Simulation summary

- W4Se5Te3 (Cm), +2.4% biaxial strain in the (100) plane, other dimensions held: PBE+D3(BJ) electron effective mass 0.63 electron masses
- trigonal IrPtCu (P3m1), using the CoPtCu cell parameters: revPBE calculated band gap 0.0 eV
- orthorhombic PdAuPb8 (C222): DFT-PBE density 11.05 g/cm³, mean distance to the nearest neighbour 2.942 Å, lattice constant a 6.883 Å, lattice constant b 12.37 Å, lattice constant c 6.919 Å, mean distance from the Pb site to its 4 nearest neighbours 3.154 Å
- trigonal In3AlGa2P6 (P31m), +2% isotropic strain within the (0001) plane: DFT-PBEsol (remark: doubtful) mean electronic relative permittivity 10.49, long-wavelength refractive index (mean over directions) 3.240
- rhombohedral MoSeTe (R3m): PET-OMat-S+D3(BJ) (machine-learned potential) shear modulus (Hill average) 35.99 GPa, Young's modulus (Hill average) 89.50 GPa, elastic constant C11 167.1 GPa, elastic constant C12 32.74 GPa, elastic constant C13 21.84 GPa, elastic constant C33 75.82 GPa
- zinc-blende ZnS (F-43m), -2.4% [110] uniaxial strain: HSE06@PBE calculated band gap 3.1 eV; vs expt.: unstrained ZnS (cubic, F-43m): band gap 3.68 eV (298 K)
- orthorhombic Mo3ReS8 (Pmm2): GFN1-xTB (tight binding) (remark: doubtful: it relaxed to a cell whose proportions differ from the given one's by over 8%; without LO-TO splitting) highest zone-center phonon 402 cm⁻¹
- trigonal Mn2NCl (P3m1), without spin polarization: revTPSS (remark: doubtful: it includes the strain energy of another functional's geometry) energy relative to the ferromagnetic start 510.0 meV per Mn atom
- tetragonal Li4CaSe2I2 (P4/mmm): GW (G₀W₀@PBE) calculated band gap 4.6 eV
- rhombohedral AgAlSSe (R3m): DFT (LDA) formation energy -0.6 eV per atom
- rhombohedral ordered RuGe0.25Si0.75 (R3), +1.5% [0001] uniaxial strain: DFT-PBE lattice constant a 6.701 Å, lattice constant c 8.473 Å, density 8.483 g/cm³, mean distance to the nearest neighbour 2.411 Å, shortest distance from Si to its first shell of neighbours 2.398 Å, longest distance from Si to its first shell of neighbours 3.043 Å
- trigonal B2CS (P3m1): DFT (LDA) (remark: doubtful: it relaxed to a cell whose proportions differ from the given one's by over 8%) bulk modulus 174 GPa
- fcc copper: DFT-r2SCAN elastic constant C44 91.96 GPa, Poisson's ratio (Hill average) 0.343, longitudinal speed of sound in a polycrystal 5.109 km/s, transverse speed of sound in a polycrystal 2.500 km/s, elastic Debye temperature 371.2 K; vs expt.: C44 75.4 GPa (fcc), Poisson's ratio 0.35 (298 K), longitudinal speed of sound 4.76 km/s (293 K, ultrasonic), transverse speed of sound 2325 m/s (fcc), Debye temperature 315 K (fcc, 298 K)
- rhombohedral BaGeF2I2 (R-3m), using the PbGeF2I2 cell parameters: rev-vdW-DF2 mean distance to the nearest neighbour 2.813 Å, mean distance from the Ba site to its 6 nearest neighbours 3.298 Å
- SrCaTi2O6 (P4mm): DFT-r2SCAN electron effective mass 0.62 electron masses
- tetragonal Nd2FeScO6 (P4/mmm), using the La2FeScO6 cell parameters: DFT-PBEsol density of states within about 0.2 eV of the Fermi level 1.690 states/eV per atom, spin polarisation near the Fermi level 57.47 %
- orthorhombic FeCo6 (Cmcm): DFT-PBEsol density of states within about 0.4 eV of the Fermi level 1.184 states/eV per atom, spin polarisation near the Fermi level -51.16 %, largest spin moment on one atom 2.309 μB
- monoclinic HfGeSiO6 (P2): DFT-r2SCAN volume 18 Å³ per atom
- AgAuCuIn (P3m1): DFT-PBEsol calculated band gap 0.0 eV
- monoclinic LiCo3O6 (C2/m), +1% isotropic strain within the (001) plane: DFT-PBEsol largest spin moment on one atom 0.546 μB, energy relative to the unstrained cell 2.258 meV/atom, mean in-plane stress, positive in tension 4.013 GPa
- orthorhombic CsFeNb2O7 (Pmc2_1): PBE+U volume 14 Å³ per atom
- tetragonal barium peroxide (I4/mmm), (100) plane strained biaxially by +1.6%, remaining dimensions unchanged: PBE0@PBE calculated band gap 4.7 eV
- monoclinic ScGa2BP4 (Pm): DFT-PBE density 3.384 g/cm³, mean distance to the nearest neighbour 2.210 Å, lattice constant a 6.344 Å, lattice constant b 3.709 Å, lattice constant c 6.654 Å, β of the conventional cell 90.08 °
- hexagonal TaWCo6 (P-6m2), +1.2% [11-20] uniaxial strain: PET-MAD-S 1.6 (machine-learned potential) volume 11 Å³ per atom
- hexagonal MoSSe (P-6m2), sheared by +6.75% between the [11-20] and [1-100] axes: r2SCAN+rVV10 calculated band gap 0.7 eV; vs expt.: MoSSe (P3m1): optical gap 1.78 eV (film, 1 layer, 0 K, photoluminescence of the neutral exciton)
- NaTi4BiO8 (R3m): LAK (remark: doubtful: it includes the strain energy of another functional's geometry) formation energy -2.7 eV per atom
- hexagonal silica (P6_422), +4.5% [1-100] uniaxial strain: GLLB-SC electron effective mass 0.56 electron masses; vs expt.: SiO2 (amorphous): electron mass 0.5 m_e (film, tunnelling effective mass, thermally grown thin oxide, Fowler-Nordheim tunnelling)
- wurtzite Si0.5Ge0.5: GFN1-xTB (tight binding) bulk modulus 76 GPa
- hexagonal HfWN2 (P-6): DFT-PBE volume 12 Å³ per atom
- rhombohedral B6N5As (R32): optB86b-vdW electron effective mass 0.75 electron masses
- trigonal YScAlN3 (P3m1): DFT-PBE elastic Debye temperature 695.4 K
- Y2ScAlO6 (P-6m2): DFT-PBEsol lattice constant a 3.509 Å, lattice constant c 11.72 Å, density 4.593 g/cm³, mean distance to the nearest neighbour 2.007 Å